Calculations on Hf3Mn2Pd (space group P4/mmm) with SevenNet-0 (machine-learned potential) yield a V/N of 16.6 Å³ per atom.
Calculations on K3NaN4Cl2 (space group Cm) with PET-MAD-S 1.6 (machine-learned potential) yield a V/N of 21.8 Å³ per atom.
Calculations on PtZn2Cu (space group Cmmm) with MS-PBEl yield a V/N of 13.4 Å³ per atom.
Calculations on HgP2 (space group Pna2_1) (-0.75% uniaxial strain along [001]) with r2SCAN+D4+SOC yield a V/N of 22.4 Å³ per atom.
With HSE06 hybrid DFT, we obtain for ScAgCuIn (space group F-43m) (-2% biaxial strain in the (001) plane) a V/N of 17.8 Å³ per atom.
Calculations on Mg2SiO4 (space group Cmc21) (-1.2% biaxial strain in the (001) plane) with SevenNet-l3i5 (machine-learned potential) yield a V/N of 8.8 Å³ per atom. When unstrained Mg2SiO4 (Pnma) is measured, the volume is 10.37 Å³/atom (diffraction).
Calculations on Pb3GeS3Se (space group R3m) with r2SCAN meta-GGA yield a V/N of 25.7 Å³ per atom.
Calculations on VRhZn (space group P4/nmm) (-3% biaxial strain in the (001) plane) with HSE06 hybrid DFT yield a V/N of 13.2 Å³ per atom.
With HISS, we obtain for Al3GaS4Te2 (space group Cm) a V/N of 25.6 Å³ per atom.
Calculations on KNaS (space group P4/nmm) with MACE-MPA-0 (machine-learned potential) yield a V/N of 26.5 Å³ per atom.
With r2SCAN meta-GGA, we obtain for BaYF5 (space group P4/mmm) (-2.25% biaxial strain in the (001) plane) a V/N of 13.7 Å³ per atom.
Calculations on LiYBr4 (space group C2/m) with r2SCAN+D3(BJ) yield a V/N of 29.3 Å³ per atom.